Compound  Symmetry  System  Theory  Result  experiment
pyrite-type As2Pt  -  -  DFT (r2SCAN)  Poisson's ratio νH in the Hill approximation 0.236; speed of sound (longitudinal, polycrystalline) 5.198 km/s; isotropic aggregate VS 3.057 km/s; Debye temperature from elastic constants 384.3 K  Debye temperature 325 K (approximate)
cubic AlSb  -  constrained to the GaSb lattice  DFT-PBEsol  Poisson's ratio νH in the Hill approximation 0.283; speed of sound (longitudinal, polycrystalline) 4.777 km/s; isotropic aggregate VS 2.628 km/s; Debye temperature from elastic constants 283.4 K  unstrained AlSb (F-43m): Poisson's ratio 0.26 (polycrystal, 298 K), longitudinal speed of sound 4.85 km/s (298 K), transverse speed of sound 2.84 km/s, Debye temperature 292 K (referred to 0 K)
Be2C  Fm-3m  -  DFT (r2SCAN)  Poisson's ratio νH in the Hill approximation 0.079; speed of sound (longitudinal, polycrystalline) 14.56 km/s; isotropic aggregate VS 9.848 km/s; Debye temperature from elastic constants 1692 K  Poisson's ratio 0.1 (ceramic, 298 K, hot pressed, 92% dense, 90-96% pure)
TlBiO3  Pm-3m  -  DFT (r2SCAN)  Poisson's ratio νH in the Hill approximation 0.273; speed of sound (longitudinal, polycrystalline) 4.543 km/s; isotropic aggregate VS 2.538 km/s; Debye temperature from elastic constants 337.8 K  -
B1 MgS  -  -  DFT-PBEsol  Poisson's ratio νH in the Hill approximation 0.216; speed of sound (longitudinal, polycrystalline) 7.529 km/s; isotropic aggregate VS 4.531 km/s; Debye temperature from elastic constants 576.0 K  -
zinc-blende CdTe  F-43m  -  DFT-PBEsol  Poisson's ratio νH in the Hill approximation 0.348; speed of sound (longitudinal, polycrystalline) 3.231 km/s; isotropic aggregate VS 1.558 km/s; Debye temperature from elastic constants 160.4 K  Poisson's ratio 0.41 (zincblende), longitudinal speed of sound 3.35 km/s (zincblende), transverse speed of sound 1.7 km/s (zincblende, 300 K), Debye temperature 158 K
cubic C4Ta3W  Pm-3m  -  DFT-PBEsol  Poisson's ratio νH in the Hill approximation 0.225; speed of sound (longitudinal, polycrystalline) 6.725 km/s; isotropic aggregate VS 4.004 km/s; Debye temperature from elastic constants 597.9 K  -
cubic MoO3Sr  -  -  DFT-PBE  Poisson's ratio νH in the Hill approximation 0.303; speed of sound (longitudinal, polycrystalline) 6.960 km/s; isotropic aggregate VS 3.701 km/s; Debye temperature from elastic constants 526.9 K  Debye temperature 510 K (polycrystal, 89% dense, from elastic constants, ultrasonic pulse-echo sound speeds)
vacancy-ordered double perovskite Cl6Cs2Sn  Fm-3m  -  DFT-PBEsol  Poisson's ratio νH in the Hill approximation 0.266; speed of sound (longitudinal, polycrystalline) 2.321 km/s; isotropic aggregate VS 1.310 km/s; Debye temperature from elastic constants 138.5 K  -
fcc Ag  -  -  DFT-PBE  Poisson's ratio νH in the Hill approximation 0.358; speed of sound (longitudinal, polycrystalline) 3.627 km/s; isotropic aggregate VS 1.708 km/s; Debye temperature from elastic constants 219.2 K  Poisson's ratio 0.37 (fcc, annealed), longitudinal speed of sound 3704 m/s, or 3.704 km/s (isotropic, derived from tabulated elastic moduli), transverse speed of sound 1.66 km/s (polycrystal), Debye temperature 225 K (fcc, bulk value)
clausthalite (PbSe)  -  -  vdW-DF-cx  Poisson's ratio νH in the Hill approximation 0.262; speed of sound (longitudinal, polycrystalline) 3.349 km/s; isotropic aggregate VS 1.903 km/s; Debye temperature from elastic constants 204.0 K  Poisson's ratio 0.27 (polycrystal, PECS sintered), longitudinal speed of sound 3200 m/s, or 3.2 km/s (300 K, ultrasonic pulse-echo), transverse speed of sound 1760 m/s (NaCl type), Debye temperature 156 K (0 K)
3C-CSi  -  -  DFT-PBE  Poisson's ratio νH in the Hill approximation 0.160; calculated Vickers hardness (empirical relation) 28.23 GPa; speed of sound (longitudinal, polycrystalline) 12.06 km/s; isotropic aggregate VS 7.678 km/s; Debye temperature from elastic constants 1148 K  Poisson's ratio 0.19 (β), microindentation hardness 25.5 GPa (β), longitudinal speed of sound 11.2 km/s (cubic), Debye temperature 1200 K (3C, quoted as acoustic-phonon Debye temperature, approximate); CSi (P63mc): transverse speed of sound 7.64 km/s (ceramic, pressureless sintered Enhanced Hexoloy, residual porosity, density 3.156 g/cm3, ultrasonic)